DFT results

HSE06 gives orthorhombic Ag2CuInS4 [Ama2, no. 40] a calculated band gap Eg of 0.00 eV.
r²SCANh gives tetragonal BiAsO4 [I41/a, no. 88] a calculated band gap Eg of 4.27 eV.
HSE06 predicts that monoclinic ordered Hf0.5Ti0.5Au [C2/m, no. 12] (uniaxially strained by +3.6% along [100]) has a calculated band gap Eg of 0.00 eV.
HSE06 gives NaInHfF6 [P312] (+1% biaxial strain in the (10-10) plane) a calculated band gap Eg of 5.62 eV.
HSE06 gives LiNbPt2 [P4/mmm] (+1% biaxial strain in the (001) plane) a calculated band gap Eg of 0.00 eV.
PBEsol gives orthorhombic UIrSi [Pnma, no. 62] a calculated band gap Eg of 0.00 eV.
r²SCAN+D3(BJ)-ATM gives TiZr6Bi [R-3] a calculated band gap Eg of 0.00 eV.
HSE06 predicts that Ba4SnH10 [I4/m] has a calculated band gap Eg of 1.87 eV.
MN12-SX predicts that rhombohedral HgGeO3 [R-3c, no. 167] has a calculated band gap Eg of 1.51 eV.
GW (G0W0 from r²SCAN) gives Cu4Zr2Te5S [Cm] a calculated band gap Eg of 0.65 eV.
HSE06 predicts that Al2TiN3 [Cmmm] (on the lattice of Sc2TiN3) has a calculated band gap Eg of 0.00 eV.
HSE06 predicts that Ba4ZnCuF12 [C2/m] has a calculated band gap Eg of 4.31 eV.
MS-PBEl gives AgCu2GaTe4 [Pmm2] a calculated band gap Eg of 0.00 eV.
HSE06 gives SrMgYTaO6 [F-43m] a calculated band gap Eg of 4.70 eV.
r²SCAN+rVV10 gives Co2Al3Ni3 [Pm] (on the lattice of Co2Pd3Ni3) a calculated band gap Eg of 0.00 eV.
GW (G0W0 from HSE06) gives monoclinic ordered Ba0.5Sr0.5O2 [C2/m, no. 12] (pressurized to 4 GPa) a calculated band gap Eg of 5.25 eV.
DD-r²SCANH predicts that tetragonal ordered Mg0.5Cd0.5Te [P-4m2, no. 115] has a calculated band gap Eg of 2.67 eV.
r2SCAN gives rhombohedral ordered RhSbSe0.25S0.75 [R3, no. 146] ((0001) in-plane biaxial strain of +3%, no out-of-plane cell relaxation) a calculated band gap Eg of 0.89 eV.
WC predicts that HgSnZnSe3 [P3m1] has a calculated band gap Eg of 0.00 eV.
rSCAN gives monoclinic ordered Cd0.5Hg0.5S0.75Se0.25 [Pm, no. 6] a calculated band gap Eg of 0.35 eV.
vdW-DF-cx gives orthorhombic ScOI [Pmmn, no. 59] a calculated band gap Eg of 1.82 eV.
TASK predicts that tetragonal CaIn2Te4 [I422, no. 97] (-4.5% isotropic strain within the (001) plane) has a calculated band gap Eg of 1.19 eV.
HSE06 predicts that tetragonal Ca2CrO4 [I4/mmm, no. 139] (AFM, alternating (101) planes) has a calculated band gap Eg of 0.00 eV.
As measured, P (black phosphorus (orthorhombic), Cmce) has a band gap of 0.33 eV (4.4 K, scanning tunneling spectroscopy). vdW-DF3-opt2 predicts that rhombohedral P [R-3m, no. 166] (R-3m before relaxation) has a calculated band gap Eg of 0.00 eV.